Calculated properties

1. In3BiSb2S6 in Cm: r2SCAN+rVV10 direction-averaged hole mass mh (harmonic mean) 0.513 m₀, mixing energy relative to InBiS2 and InSbS2 in the R3m structure -3.134 meV atom⁻¹
2. BaCu2Sb2Se6 in P-1, (010) surface, 6.8 Å film: HSE06 conduction band minimum below the vacuum level 4.54 eV
3. NbRu4CuAl4 in Amm2, #38, neutral Al antisite on the Ru site (Al_Ru) (next to 4 Al, 4 Nb and 6 Ru), supercell size: 40 atoms, reference: pure elements: SevenNet-0 (machine-learned potential) defect formation enthalpy ΔHf 0.10 eV
4. Al3GaSe3S2 in Cm: r²SCAN D_calc 4.144 g/cm3, average nearest-neighbor distance ⟨dNN⟩ 2.457 Å, unit-cell parameter a 12.43 Å, lattice parameter b 3.731 Å, length of lattice vector c 9.434 Å, β (conventional cell) 124.2 °
5. wurtzite-stannite Cu2CdSiS4: r²SCAN unit-cell parameter a 7.611 Å, lattice parameter b 6.440 Å, length of lattice vector c 6.239 Å; vs experiment: a = 7.6, b = 6.48, c = 6.25 Å (diffraction, on the paper's own axes)
6. MgAuCu2 in I4/mmm, #139: MACE-MPA-0 (machine-learned potential) cell volume per atom 14.9 Å3/atom
7. VNi in P4/mmm, #123: HSE06 average DOS within approximately ±0.2 eV of the Fermi level 0.612 states/eV per atom, average Fermi velocity 5.163 10⁵ m/s
8. Pb3Sn2SSe4 in I4/mmm, #139: LDA (remark: doubtful: it includes the strain energy of another functional's geometry) ΔHf -0.50 eV/atom